First-principles data

[DFT-PBEsol] Cs2CdF4 in I4/mmm: volume per atom = 20.8 A^3/atom
[vdW-DF3-opt1] HfPtSi in Pnma: volume per atom = 15.9 A^3/atom [measured: volume = 15.91 Å³/atom (diffraction)]
[r²SCAN+rVV10] CoRhTe2Br2 in Pm: volume per atom = 24.4 A^3/atom
[DFT-PBEsol] CuAu5Sn4 in I4: volume per atom = 20.2 A^3/atom
[DFT-r2SCAN] YTaO4 in Pmn21: volume per atom = 12.7 A^3/atom [measured: YTaO4 (P2/c): volume = 12.25 Å³/atom (diffraction)]
[MACE-MPA-0 (machine-learned potential)] TaMoN2 in P-3m1: volume per atom = 10.5 A^3/atom
[DFT-r2SCAN] Mo2O3 in R-3c: volume per atom = 10.5 A^3/atom
[r²SCAN+SOC] Pt2SnBi in P-6m2: volume per atom = 21.6 A^3/atom
[DFT-r2SCAN] RuPd2NiGe2 in P42/nmc: volume per atom = 14.4 A^3/atom
[DFT-r2SCAN] K2MgGeSe4 in I-42m: volume per atom = 27.1 A^3/atom
[SevenNet-0 (machine-learned potential)] HfIrCoIn in Imm2: volume per atom = 16.5 A^3/atom
[PET-OMat-S (machine-learned potential)] C15 NbCr2: volume per atom = 14.0 A^3/atom [measured: volume = 14.13 Å³/atom (diffraction)]
[DFT-r2SCAN] ordered Sn0.25Ge0.5Si0.25Te2 in P-4 (remark: doubtful: it relaxed to a cell whose proportions differ from the given one's by over 8%): volume per atom = 36.8 A^3/atom
[PET-OMat-S (machine-learned potential)] ordered Hf0.5Zr0.5SiSe4 in I-4: volume per atom = 22.5 A^3/atom
[MACE-MPA-0 (machine-learned potential)] NaCd2InS4 in Cm: volume per atom = 26.9 A^3/atom
[DFT-PBEsol] Hg6Cd2Se3STe4 in Pm: volume per atom = 31.2 A^3/atom
[OFR2] TiCuNi4 in R3m: volume per atom = 11.5 A^3/atom
[PET-OMat-S (machine-learned potential)] MnPt5 in C2/m (remark: not the ground state): volume per atom = 15.3 A^3/atom
[DFT-r2SCAN] Fe2Si8As3P5 in P1: volume per atom = 16.6 A^3/atom
[PET-OMat-S (machine-learned potential)] Ti5Mn4Cu in P4/mmm: volume per atom = 13.6 A^3/atom
[PET-OMAD-S+D3(BJ) (machine-learned potential)] SrCaAuN in Cmcm: volume per atom = 19.9 A^3/atom
[DFT-r2SCAN] V2WRh in P4/mmm: volume per atom = 14.0 A^3/atom
[DFT-r2SCAN] NbMoCr3C2 in Cm: volume per atom = 10.7 A^3/atom
[PET-OMAD-S (machine-learned potential)] PtAu3 in I4/mmm: volume per atom = 16.4 A^3/atom